* monoclinic NiPS3 (C2/m), (001) biaxial strain, ε = -1%: PBE+D3(BJ) magnetic moment 0.00 μB per atom
* hexagonal WSSe (P-6m2), (0001) biaxial strain, ε = -1%: r²SCAN electron effective mass 0.44 electron masses
* rhombohedral B2NSb (R3m): PBE density of states within about 0.2 eV of the Fermi level 0.195 states/eV per atom, mean Fermi velocity 4.173 10⁵ m/s
* rhombohedral InGa2AlO6 (R3): HSE06@PBE calculated band gap 4.33 eV
* SiO2 (Cc), -3% uniaxial strain along [100]: PBEsol volume 15.3 Å³ per atom; vs expt.: unstrained SiO2 (Cc): volume = 14.74 Å³/atom (diffraction)
* 1T-VS2, constrained to the VSe2 lattice: LDA (VWN) calculated band gap 0.00 eV
* tetragonal Sc2GaN3 (I4/mmm): PBEsol0 calculated band gap 2.15 eV
* wurtzite SiGe (P63mc): PBEsol volume 21.2 Å³ per atom
* trigonal B2NP (P3m1), (11-20) biaxial strain, ε = +2%: LDA (remark: without LO-TO splitting) highest zone-center phonon 933 cm⁻¹
* orthorhombic Cu3Ni3In2Sb2 (Pmm2): PBEsol volume 15.9 Å³ per atom
* alpha-Ti (P6_3/mmc), sheared by +1.8% between the [0001] and [1-100] axes: revPBE density of states within about 0.2 eV of the Fermi level 1.105 states/eV per atom, mean Fermi velocity 2.667 10⁵ m/s, energy relative to the unstrained cell 0.835 meV/atom, shear stress 0.812 GPa
* monoclinic Cu2Ni3Sn2 (Cm): PBE density of states within about 0.2 eV of the Fermi level 0.621 states/eV per atom